- B12BeH12 (C2/c, #15): DFT-HSE06 computed least direct gap 6.94 eV
- Mn5O8 (R-3m, #166): r2SCAN+U computed least direct gap 0.74 eV
- K2H2C(CO3) (Cmcm, #63): DFT-HSE06 computed least direct gap 5.20 eV
- GeNa2Se3 (P21/c, #14): DFT-HSE06 computed least direct gap 2.67 eV [expt.: band gap = 2.6 eV (absorption edge in optical transmission)]
- InMgO5P (Pnma, #62): DFT-HSE06 computed least direct gap 5.18 eV, computed band gap with spin-orbit coupling 5.09 eV
- Os2GaAl3 (C2): DFT-HSE06 computed least direct gap 1.55 eV, computed band gap with spin-orbit coupling 0.95 eV
- BiNaRaTe3 (Cmcm, #63): DFT-HSE06 computed least direct gap 1.26 eV, computed band gap with spin-orbit coupling 0.35 eV
- AlGe2LiN4 (I-42m, #121): DFT-HSE06 computed least direct gap 3.99 eV, computed band gap with spin-orbit coupling 3.97 eV